First-principles data

* ordered Sn$_{0.5}$Ge$_{0.0625}$Si$_{0.4375}$ (P$\bar{4}$, No. 81), neutral silicon self-interstitial (Si$_{i}$), 32-atom supercell, referenced to the pure elements: DFT (PBEsol) formation energy E$_f$ 2.28 eV
* TiMg$_2$O$_4$ (P4$_1$22, No. 91): vdW-DF-cx (remark: doubtful: it includes the strain energy of another functional's geometry) formation energy per atom -3.12 eV/atom [experiment: TiMg2O4 (Fd-3m): formation enthalpy = -2164 kJ/mol (298 K)]
* barium manganese tungstate (I4/mmm): hybrid DFT (HSE06) (remark: not the ground state) calculated HOMO-LUMO gap 1.904 eV, maximum local spin moment 4.351 Bohr magnetons [experiment: Ba2MnWO6 (Fm-3m): ordered moment = 4.5 μB (for Mn, give or take 0.1, at 2 K, by neutron diffraction, on a powder)]
* Sn$_2$In$_3$CoCa$_3$ (P$\bar{6}$2m, No. 189), cadmium-for-tin substitution (Cd$_{Sn}$), 1 out of 6: DFT (r2SCAN) density of states within about 0.4 eV of the Fermi energy 0.546 states/eV per atom
* Cr$_2$FeSrO$_8$ (P$\bar{3}$m1, No. 164): hybrid DFT (HSE06) density of states within about 0.4 eV of the Fermi energy 0.198 states/eV per atom, spin polarization ratio near the Fermi energy -100 %, maximum local spin moment 4.011 Bohr magnetons
* Zr$_2$Hf$_2$N$_3$ (P$\bar{1}$, No. 2), neutral vacant nitrogen site (Va$_{N}$) (next to 3 Hf and 3 Zr), 28-atom supercell, referenced to the pure elements: BEEF-vdW (remark: doubtful: it includes the strain energy of another functional's geometry) formation energy E$_f$ 3.41 eV
* ZrHf$_6$N$_7$ (C2/m, No. 12), sulfur-for-nitrogen substitution (S$_{N}$) (site 3 of 4), 1 out of 21: DFT (r2SCAN) (remark: doubtful) substitution energy 2.61 eV
* rhombohedral CrCl3 (R-3), sheet, 2 layers: hybrid DFT (HSE06) maximum local spin moment 2.778 Bohr magnetons
* In$_2$ZnPd$_2$ (P4/mbm, No. 127): DFT (PBEsol) (remark: without LO-TO splitting) highest optical phonon frequency at Γ 205 cm^-1
* Sn$_4$Si$_4$C$_3$Ge$_5$ (P1, No. 1), gallium-for-silicon substitution (Ga$_{Si}$) (site 1 of 4), 1 out of 8: hybrid DFT (HSE06) density of states within about 0.4 eV of the Fermi energy 0.067 states/eV per atom
* BiBO$_3$ (P2$_1$/c, No. 14), hafnium-for-bismuth substitution (Hf$_{Bi}$), 1 out of 8: MACE-MPA-0 (machine-learned potential) substitution energy -5.90 eV
* NiSrGeN(1 0 0) surface (P4/nmm, No. 129), film thickness 7.5 Å: DFT (r2SCAN) surface energy σ 1.20 J/m^2